Simulation summary

formula; symmetry; case; method; remark; result; measured
monoclinic Ga4Al4P5As3; Cm; Si on the P site (SiP) (site 2 of 5), 1 of 10 replaced; r²SCAN; -; substitution energy E_sub 2.3 eV; -
RbNaTe; F-43m; -; PBEsol; -; "cell length a 7.941 Å; mass density 3.131 g/cc; mean distance to the closest neighbouring atom 3.438 Å; mean separation ⟨d⟩ between rubidium and its 4 closest neighbors 3.438 Å"; -
hexagonal InTe; P63/mmc; two-dimensional crystal, N = 3 layers; LDA; -; cleavage energy E_cl 0.2 J/m^2; -
FeSb; P63/mmc; -; PBEsol; -; "density of states N(E) averaged over approximately E_F ± 0.2 eV 0.883 states/eV per atom; average Fermi velocity 3.293 10⁵ m/s; spin polarization P close to the Fermi level -38.08 %; maximum atom-resolved spin moment 1.223 μB"; -
trigonal Sc2InN3; P-3m1; Ti on the Sc site (TiSc) (site 1 of 2), 1 of 12 replaced; PET-OMat-S (machine-learned potential); -; substitution energy E_sub 0.6 eV; -
tetragonal Al2PAs; P-4m2; Zn on the Al site (ZnAl) (next to 4 P), 1 of 16 replaced; PW91; doubtful: it includes the strain energy of another functional's geometry; substitution energy E_sub 1.5 eV; -
monoclinic Ca4GeN4; P21/c; -; PBEsol; -; "cell length a 9.174 Å; cell length b 5.993 Å; cell length c 11.04 Å; ∠(a, c) of the conventional cell 116.3 deg"; a = 9.282, b = 6.043, c = 11.161 Å (on the paper's own axes)
orthorhombic Hf2Ta2WC5; Imm2; -; PET-MAD-S 1.6 (machine-learned potential); -; bulk elastic modulus 258 GPa; -
(10-10)-oriented trigonal Pb3SeTe2 surface; P-3m1; film thickness 7.8 Å; LDA; -; E_vac − E_CBM 4.4 eV; -
TaSnS4; -; two-dimensional crystal; PBE; -; work function 5.4 eV; -
(100)-oriented tetragonal Sr2HfTiO6 surface; I4/m; film thickness 11.2 Å; PBEsol; -; E_vac − E_CBM 3.2 eV; -
triclinic ZrSSe; P1; Ga on the Zr site (GaZr) (next to 3 S and 3 Se), 1 of 12 replaced; rVV10; -; "calculated largest energy gap near the Fermi level 0.669 eV; calculated HOMO-LUMO gap 0.000 eV"; undoped ZrSSe (alloy, P-3m1): band gap = 1.32 eV (optical absorption)